First-principles data

formula	space group	system	experiment	method	remark	result
tetragonal CeIrAl4Ga2	No. 123	-	-	DFT-PBEsol	-	calculated band gap 0.00 eV
monoclinic HfNbCrN3	No. 15	-	-	HSE12s	-	density of states within about 0.4 eV of the Fermi level 0.211 states/eV per atom; spin polarisation near the Fermi level 19.58 %; largest spin moment on one atom 2.862 μB
tetragonal Mn5Co3PtNi	No. 99	-	-	LDA (VWN)	-	calculated band gap 0.00 eV
tetragonal CsAgF3	No. 140	-	-	DFT-PBEsol	-	density of states within about 0.4 eV of the Fermi level 0.250 states/eV per atom
monoclinic Ag2MgSnSTe3	No. 9	-	-	WC	doubtful: it includes the strain energy of another functional's geometry	energy of formation -0.27 eV/atom
monoclinic Sc3Ti3P2As3Sb	No. 8	using the Y3Sc3P2As3Sb cell parameters	-	PBEsol+DMFT	-	largest lasting moment of a d shell in the paramagnet 0.276 μB; largest instantaneous moment of a d shell 1.625 μB; mass enhancement of the quasiparticles 1.224
orthorhombic Co2Ni3Si10	No. 71	-	-	GFN1-xTB (tight binding)	-	lowest optical phonon at the zone centre (negative if imaginary) -80.33 cm⁻¹
trigonal TiVCSi	No. 164	-	-	PET-OMAD-S (machine-learned potential)	without LO-TO splitting	top optical phonon 687 cm-1
A15 Nb3Si	Pm-3n	-1.2% biaxial strain in the (111) plane	-	DFT-PBEsol	-	density of states within about 0.2 eV of the Fermi level 1.264 states/eV per atom; energy relative to the unstrained cell 4.636 meV/atom; mean in-plane stress, positive in tension -3.836 GPa
monoclinic YSc2AlN4	No. 12	biaxial ε∥ = +2%, (010) plane	-	MACE-MPA-0 (machine-learned potential)	-	volume 12.0 Å³/atom
C5H9NO3S	P1	-	volume = 9.70 Å³/atom (298 K, diffraction)	PET-OMat-S+D3(BJ) (machine-learned potential)	-	volume 9.0 Å³/atom
orthorhombic CFN	No. 44	-	-	rVV10	-	energy of formation -0.12 eV/atom
hexagonal AuZnAs	No. 186	-	-	PET-OMat-S (machine-learned potential)	without LO-TO splitting	top optical phonon 216 cm-1
tetragonal CdSnP2	No. 115	-	CdSnP2 (I-42d): band gap = 1.14 eV	DFT-HSE06	-	calculated band gap 0.74 eV
trigonal Mg2In2S3Te2	No. 164	-	-	rev-vdW-DF2	-	hole mass (harmonic mean over directions) 0.251 m_e
triclinic Nb2O5	No. 2	at 16 GPa	Nb2O5 (C2/c) at ambient pressure: volume = 11.91 Å³/atom (diffraction)	rev-vdW-DF2	-	volume 10.4 Å³/atom
tetragonal LaCuSb2O7Cl	No. 123	at 3 GPa	-	DFT-PBEsol	doubtful: the average over energy may be far from the value at the Fermi level itself, and can even change the other way	density of states within about 0.4 eV of the Fermi level 0.479 states/eV per atom
rhombohedral InNiF6	No. 148	AFM, alternating (10-11) planes	-	DFT-HSE06	doubtful	calculated band gap 2.69 eV
Zn2STe	I-42d	-	-	DFT-PBEsol	-	elastic Debye temperature 274.3 K
triclinic C10H8Br2Cl2N2Pt	No. 2	at 2 GPa	-	rVV10	without LO-TO splitting	top optical phonon 3147 cm-1
tetragonal Lu3O4Br	No. 123	-	-	DFT-HSE06	-	volume 16.6 Å³/atom
trigonal BaRuPtO6	No. 163	-	-	DFT-PBEsol	-	density of states within about 0.4 eV of the Fermi level 0.442 states/eV per atom; spin polarisation near the Fermi level 38.08 %; largest spin moment on one atom 1.236 μB
tetragonal CaPt2GaPb	No. 129	biaxial ε∥ = -2.4%, (001) plane	-	PET-MAD-S 1.6 (machine-learned potential)	-	volume 20.9 Å³/atom
rhombohedral WTe2F	No. 166	-	-	DFT-PBEsol	-	volume 22.3 Å³/atom